Simulation summary

[r2SCAN meta-GGA] Ba₃Ti₃O₈ (P-3m1): atomic volume = 15.5 A^3/atom
[DFT (PBEsol)] Rb₃(OH)₃·2H₂O (Pm): atomic volume = 12.4 A^3/atom
[r2SCAN meta-GGA] ZrNi₂Be (Pnma): atomic volume = 12.4 A^3/atom
[r²SCAN+rVV10] LiCu2AsSe4 (I-4): atomic volume = 21.6 A^3/atom
[r²SCAN+U] Cs₂NaFeF₆ (Fm-3m): atomic volume = 16.6 A^3/atom; vs measured: volume 16.68 Å³/atom (diffraction)
[r²SCAN+U+rVV10] Rb₃Fe₄Cl₁₂ (R-3): atomic volume = 24.9 A^3/atom
[r²SCAN+U] Rb2CoPdF6 (C2/m): atomic volume = 15.8 A^3/atom
[r2SCAN meta-GGA] Yb₂InGe₂ (P4/mbm): atomic volume = 22.6 A^3/atom; vs measured: volume 22.30 Å³/atom (120 K, diffraction)
[r²SCAN+rVV10] BiThTe₂ (C2/m): atomic volume = 35.9 A^3/atom
[r²SCAN+U] spinel manganese gallate: atomic volume = 10.8 A^3/atom
[r2SCAN meta-GGA] CaIrGe₃ (I4mm): atomic volume = 19.5 A^3/atom
[HSE06 hybrid DFT] InAl3P4 (Pm): atomic volume = 21.7 A^3/atom
[r2SCAN meta-GGA] CsSn₂BS₆ (P1): atomic volume = 26.2 A^3/atom
[r²SCAN+U] CoFeAlO₄ (Imma): atomic volume = 10.1 A^3/atom
[r²SCAN+U] NaFeO₂ (sodium ferrite) (I-4): atomic volume = 13.6 A^3/atom; vs measured: NaFeO2 (Pna21): volume 13.60 Å³/atom (diffraction)
[r²SCAN+rVV10] KTaWN4 (I-4): atomic volume = 20.1 A^3/atom